| crystal | space group | system | measured | functional | result |
|---|---|---|---|---|---|
| (010)-oriented ordered InP0.4As0.2Sb0.4 surface | Cm, monoclinic | 4.4 Å film | - | DFT (r2SCAN) | calculated band gap 1.76 eV |
| wurtzite CdTe | P63mc, hexagonal | - | CdTe (F-43m): volume = 34.01 Å³/atom (diffraction) | DFT (PBEsol) | volume 34.4 Å³ per atom |